DFT results

Compound & Symmetry & Case & experiment & Functional & Remark & Result \\
\hline
AuRb₄I₂Cl & P2/m & on the lattice of Cs4AuI2Cl & - & GGA-PBEsol & without LO-TO splitting & top zone-centre optical mode 77 cm-1 \\
SnNa₂GeCl₆ & R3 & -0.5% uniaxial strain along [1-100] & - & r2SCAN meta-GGA & - & strain energy per atom 0.021 meV per atom; tension-positive uniaxial stress -0.046 GPa \\
Ag5Al & P4/mmm & +0.75% uniaxial strain along [100] & - & DFT-LDA & - & N(E) within ~0.2 eV of EF 0.281 states/eV per atom; strain energy per atom 0.282 meV per atom; tension-positive uniaxial stress 0.366 GPa \\
ScLuYb₆O₂ & Fm3̄m & - & - & rMS-RPBEl & - & N(E) within ~0.2 eV of EF 0.825 states/eV per atom \\
Al₄CuTa & P4/mmm & - & - & r2SCAN meta-GGA & - & ρ(300 K) 22.4 uOhm cm \\
H₃SBr & R3m & +1.5% uniaxial strain along [1-100] & - & DD-r2SCANH & - & calculated lowest direct bandgap 6.888 eV \\
Al₂InNAs₂ & Immm & - & - & HSE06 hybrid DFT & - & N(E) within ~0.2 eV of EF 0.200 states/eV per atom \\
AlInSc₂N₄ & P4mm & - & - & r2SCAN meta-GGA & - & average volume per atom 11.1 A^3/atom \\
CaNaRb₂F₆ & Fm3̄m & at 6 GPa & - & HSE06 hybrid DFT & doubtful: a missing or small moment may come from starting with too little spin, or none & calculated band gap Eg 0.00 eV \\
TiNbAs & P4/nmm & - & - & r2SCAN meta-GGA & - & D_calc 7.109 g/cm3; avg. NN distance rNN 2.586 Å; lattice parameter a 3.766 Å; unit cell dimension c 7.104 Å; mean distance d_avg of the 5 nearest atoms from the Ti site 2.678 Å \\
Cu₅Rh & Cmmm & +3.6% shear strain between [100] and [001] & - & GGA-PBEsol & without LO-TO splitting & top zone-centre optical mode 269 cm-1 \\
RhYLiP & F4̄3m & - & - & GGA-PBEsol & - & bulk modulus 120 GPa \\
AlGa₂IrSc₃Ge₂ & Amm2 & - & - & GGA-PBEsol & - & θD from elastic constants 424.2 K \\
ZnMg₅Te₂SSe₃ & P1 & - & - & GGA-PBEsol & - & bulk modulus 45 GPa \\
AuCuBa₂ & P6₃/mmc & +0.75% uniaxial strain along [1-100] & - & DFT-LDA & - & N(E) within ~0.2 eV of EF 0.532 states/eV per atom; strain energy per atom 0.248 meV per atom; tension-positive uniaxial stress 0.334 GPa \\
CuHfSc₂ & P4/mmm & - & - & DFT-LDA & - & formation energy from the elements -0.11 eV/atom \\
W₂Ta₃ & I4/mmm & on the lattice of Ta3Nb2 & - & r2SCAN meta-GGA & - & N(E) within ~0.2 eV of EF 0.906 states/eV per atom; Drude plasma energy ħω_p averaged over directions 6.488 eV; in-plane Drude plasma frequency 6.965 eV; c-axis unscreened plasma energy 5.410 eV; mean ρ0 × λ over crystal directions 7.042 10⁻¹⁶ Ω m²; resistivity–mean free path product in the basal plane 6.025 10⁻¹⁶ Ω m² \\
Zn3Cd & Pm-3m & - & - & HSE06 hybrid DFT & - & calculated band gap Eg 0.00 eV \\
ZnRh₂Mo & P4/mmm & - & - & HSE06 hybrid DFT & - & lowest zone-center optical phonon frequency (negative if imaginary) 136.2 cm-1 \\
Ba₂S₃ & P1̄ & - & - & r2SCAN meta-GGA & - & formation energy from the elements -1.88 eV/atom \\
PbO₂ & I4₁/amd & - & - & r2SCAN meta-GGA & - & lowest zone-center optical phonon frequency (negative if imaginary) 91.49 cm-1 \\
Ag₂BeSiSe₄ & I4̄ & - & - & GGA-PBEsol & - & average volume per atom 21.7 A^3/atom \\
cuprite (Cu₂O) & - & -1.5% uniaxial strain along [110] & unstrained Cu2O (cuprite, Pn-3m): highest zone-centre phonon = 605 cm⁻¹ (single crystal, infrared reflectance with Kramers-Kronig transformation) & GGA-PBEsol & without LO-TO splitting & top zone-centre optical mode 655 cm-1 \\
ZnMg₄S₃Se₂ & R3m & - & - & TM & - & directionally averaged hole effective mass (harmonic mean) 0.471 m_0 \\